Simulation summary

Q: What does r2SCAN+rVV10 with HSE06 band edges give for a LaZn(110)/cubic ZnS(110) stack (remark: this method failed a lab check: a barrier's change between two metals on one substrate)?
A: The Ec − EF at the interface is 1.04 eV and the EF − Ev at the interface is 2.36 eV.

Q: What does r2SCAN+rVV10 with HSE06 band edges give for a ZrS₂/Mo₀.₂₅W₀.₇₅S₂ heterobilayer?
A: The conduction band discontinuity ΔEc (positive if higher in ZrS₂) is -1.06 eV.

Q: What does r2SCAN+rVV10 give for hexagonal MoS₂(0001)/ilmenite-type CaSnO₃(0001)?
A: The work of separation per unit area is 0.454 J/m², the shortest interatomic distance across the interface is 3.11 angstrom and the interface dipole Δ is 0.675 eV.

Q: What does r2SCAN with HSE06 band edges give for the HfSiO₄–Pt₃Ga interface (remark: a learned potential made the glass; doubtful)?
A: The EF − Ev at the interface is 3.75 eV.

Task: estimate the r2SCAN+rVV10 with HSE06 band edges result for a PtSi(100)/CuSbS₂(001) stack (remark: this method failed a lab check: a barrier's change between two metals on one substrate).
Answer: Ec − EF at the interface 0.631 eV and EF − Ev at the interface 1.01 eV

Q: What does r2SCAN+rVV10 give for Pd(001) on Y2SiO5(−111) (X2 oxyorthosilicate structure) (remark: this method failed a lab check: a work of adhesion's change between two substrates)?
A: The interface separation energy is 1.37 J/m², the work of adhesion (capped at twice the metal surface energy) is 1.37 J/m² and the Young–Dupré contact angle is 110 degrees.

Q: What does r2SCAN+rVV10 give for Fm-3m SrS(100) on P63mc CdSe(10-10)?
A: The work of separation per unit area is 0.459 J/m², the shortest interatomic distance across the interface is 2.64 angstrom and the interface dipole Δ is -1.86 eV.

Task: estimate the r2SCAN+rVV10 result for ScPt(111)/MnPt(110).
Answer: work of separation per unit area 3.23 J/m², shortest interatomic distance across the interface 2.56 angstrom and work function difference (ScPt minus MnPt) -0.250 eV

Q: What does r2SCAN+rVV10 give for La₂Hf₂O₇(110)/rhombohedral LaAlO₃(101̄4)?
A: The work of separation per unit area is 1.04 J/m², the shortest interatomic distance across the interface is 2.04 angstrom and the interface dipole Δ is -0.673 eV.

Experimentally, Y2SiO5 (C2/c) has a volume of 13.83 Å³/atom (diffraction).
Q: What does DFT-r2SCAN give for X2-Y₂SiO₅?
A: The V/N is 13.4 A^3/atom.

Q: What does r2SCAN+rVV10 give for Ni(001)/ZnWO₄(010) (wolframite type) (remark: this method failed a lab check: a work of adhesion's change between two substrates)?
A: The interface separation energy is 1.33 J/m², the work of adhesion (capped at twice the metal surface energy) is 1.33 J/m² and the Young–Dupré contact angle is 123 degrees.

Measurements on TaN on GaN find a Schottky barrier for electrons of 0.68 eV.
Q: What does r2SCAN+rVV10 with HSE06 band edges give for a TaN(101̄1) [P6̄2m]/hexagonal GaN(112̄0) stack (remark: this method failed a lab check: a barrier's change between two metals on one substrate)?
A: The Ec − EF at the interface is 0.826 eV and the EF − Ev at the interface is 2.37 eV.

Q: What does r2SCAN+rVV10 with HSE06 band edges give for R-3 CaSnO3(01-12) on I-42d ZnGeAs2(101)?
A: The valence band discontinuity ΔEv (positive if higher in CaSnO₃) is -3.19 eV and the conduction band discontinuity ΔEc (positive if higher in CaSnO₃) is 0.587 eV.

Q: What does r2SCAN+rVV10 give for MnF₂(100)/tetragonal BaTiO₃(110)?
A: The work of separation per unit area is 1.52 J/m², the shortest interatomic distance across the interface is 1.89 angstrom and the interface dipole Δ is 0.729 eV.

Task: estimate the r2SCAN+rVV10 with HSE06 band edges result for P42/mnm NiF2(101) on R-3m MgB9N(0001).
Answer: valence band discontinuity ΔEv (positive if higher in NiF₂) -2.10 eV and conduction band discontinuity ΔEc (positive if higher in NiF₂) 1.53 eV

Task: estimate the r2SCAN+rVV10 with HSE06 band edges result for a NdMg₂(111)/AlGaN₂(010) [wurtzite (10-10)] stack (remark: this method failed a lab check: a barrier's change between two metals on one substrate; 4f levels left out).
Answer: Ec − EF at the interface 1.51 eV and EF − Ev at the interface 2.88 eV